Computed values

As₄GaIn₃ (Pmm2)
functional: hybrid DFT (HSE06)
volume: 27.0 Å3/atom

TaVTi4Ga2 (I4/mmm), -1% biaxial strain in the (001) plane
functional: DFT (PBEsol)
volume: 15.4 Å3/atom

Cd₃Ga₂InP₃Se₃ (Cm)
functional: DFT (r2SCAN)
volume: 25.0 Å3/atom

TaB2 (I41/amd)
functional: DFT (r2SCAN)
volume: 9.1 Å3/atom
lab value: TaB2 (P6/mmm): volume = 8.90 Å³/atom (diffraction)

BaRhIrAl2 (I-4m2)
functional: PET-OMat-S (machine-learned potential)
volume: 21.5 Å3/atom

RbVCl6 (R-3)
functional: BEEF-vdW
volume: 29.2 Å3/atom

Sc2O3 (C2/m)
functional: rigid-ion Morse (force field)
volume: 12.2 Å3/atom
lab value: Sc2O3 (Ia-3): volume = 11.80 Å³/atom (diffraction)

C₄HfZr₃ (Pm3̄m)
functional: OFR2
volume: 12.8 Å3/atom

Ba2ScSbO6 (Fm-3m)
functional: hybrid DFT (HSE06)
volume: 13.8 Å3/atom

AsLi₂O₈PSr₂ (Amm2)
functional: DFT (r2SCAN)
volume: 13.6 Å3/atom

Ge₃S₂Sn₂Te₃ (Cm), under uniaxial strain of -0.5% in the [100] direction
functional: DFT (r2SCAN)
volume: 27.3 Å3/atom

GeSi₃ (Cmme)
functional: HISS
volume: 21.6 Å3/atom

TlSe-type GaInTe₂
functional: DFT (LDA)
volume: 28.1 Å3/atom

BiRbSTe (R3m)
functional: DFT (LDA)
volume: 31.9 Å3/atom

BaCuGa3 (I4mm)
functional: DFT (PBEsol)
volume: 20.6 Å3/atom

BiBr₆CsNa₂ (R3), (0001) in-plane biaxial strain of +2.4%
functional: r2SCAN+D4
volume: 35.7 Å3/atom

Mg4SSe3 (Pm-3m), -1% uniaxial strain along [001]
functional: PET-OMat-S (machine-learned potential)
volume: 20.1 Å3/atom

CaFe₄Ge₄Sr (Cmmm)
functional: hybrid DFT (HSE06)
volume: 18.9 Å3/atom

MgInZr8Cu2 (I4/mmm)
functional: PET-OMat-S (machine-learned potential)
volume: 21.1 Å3/atom

zinc indium selenide (R3m)
functional: r2SCAN+D4
volume: 26.2 Å3/atom
lab value: ZnIn2Se4 (I-4): volume = 26.60 Å³/atom (diffraction)

GeIrPdSi (P4mm)
functional: DFT (PBEsol)
volume: 14.6 Å3/atom

NaAgF2 (C2/m)
functional: AM05
volume: 15.7 Å3/atom

zinc silicate phase II, at 6 gigapascals
functional: r2SCAN+D3(BJ)-ATM
volume: 10.8 Å3/atom
lab value: Zn2SiO4 (R-3) at ambient pressure: volume = 12.42 Å³/atom (diffraction)

FeNiPt₈ (P2/m)
functional: hybrid DFT (HSE06)
remark: doubtful
volume: 14.7 Å3/atom